r²SCAN gives monoclinic Al₇GaTe₃Se₃S₂ [Pm] (remark: doubtful: it includes the strain energy of another functional's geometry) a heat of formation of -0.70 eV/atom.
MACE-MPA-0 (machine-learned potential) gives orthorhombic Ti₃SnO₈ [C222] a heat of formation of -2.82 eV/atom.
r²SCAN predicts that orthorhombic PdNiSi₂ [Pmmn] has a heat of formation of -0.39 eV/atom.
rSCAN gives AuScSSe [P3m1] (remark: doubtful: it includes the strain energy of another functional's geometry) a heat of formation of -1.05 eV/atom.
AM05 gives antifluorite potassium hexachlororhenate (remark: not the ground state; doubtful: it includes the strain energy of another functional's geometry) a heat of formation of -1.20 eV/atom. As measured, K2ReCl6 (Fm-3m) has a formation enthalpy of -1333 kJ/mol, or -1.535 eV/atom (solution thermochemistry).
PET-OMat-S+D3(BJ) (machine-learned potential) predicts that a 2D form of monoclinic TiSnPtSe₆ [Cm] (1 layer) has a heat of formation of -0.48 eV/atom.
r²SCAN gives monoclinic Ti₄N₄SO [Cm] (remark: doubtful: it includes the strain energy of another functional's geometry) a heat of formation of -1.75 eV/atom.
r²SCAN gives monoclinic Ga₄Al₂P₅N [C2] a heat of formation of -0.58 eV/atom.